Formula & Symmetry & Case & Method & Remark & Result & experiment \\
\hline
trigonal CsRbI$_{2}$ & P$\bar{3}$m1 & - & MACE-MPA-0 (machine-learned potential) & - & lowest zone-center optical phonon frequency (negative if imaginary) 40.10 cm^-1 & - \\
stannite-type Cu$_{2}$MnSnS$_{4}$ & - & - & PBE & - & net magnetization 0.6 μ_B/atom & saturation moment per atom = 0.5875 μB (in a saturating field, 1.4 K, vibrating-sample magnetometry) \\
tetragonal Pb$_{2}$NbZrO$_{6}$ & P4/mmm & (001) biaxial strain, ε = -1% & PBE & - & a 4.095 Å; c-axis length 8.340 Å; density ρ 8.248 g/cc; mean NN distance 2.213 Å; shortest Pb nearest-neighbour distance 2.896 Å; maximum first-shell bond length around lead 2.929 Å & - \\
orthorhombic Ba$_{2}$SrTi$_{3}$O$_{9}$ & Cmmm & (001) biaxial strain, ε = +2% & r²SCAN & doubtful & reciprocal of the direction-averaged inverse hole effective mass 1.219 m_0 & - \\
monoclinic MgCd$_{2}$ZnTe$_{4}$ & Pm & pressurized to 3 GPa & PBE0@PBE & - & calculated bandgap energy 2.7 eV & - \\
rhombohedral Tl$_{6}$SeO$_{6}$ & R$\bar{3}$ & lattice parameters set to Tl$_{6}$TeO$_{6}$ values & HSE06@PBE & - & calculated bandgap energy 2.1 eV & - \\
orthorhombic Mg$_{2}$CdZn$_{3}$O$_{6}$ & Pmmm & - & r²SCAN & - & maximum first-shell bond length around oxygen 2.303 Å & - \\
cubic BaZrO$_{3}$ & - & +3% (001) biaxial strain, out-of-plane dimension fixed & PBE & - & electron effective mass m* 0.53 m_0 & - \\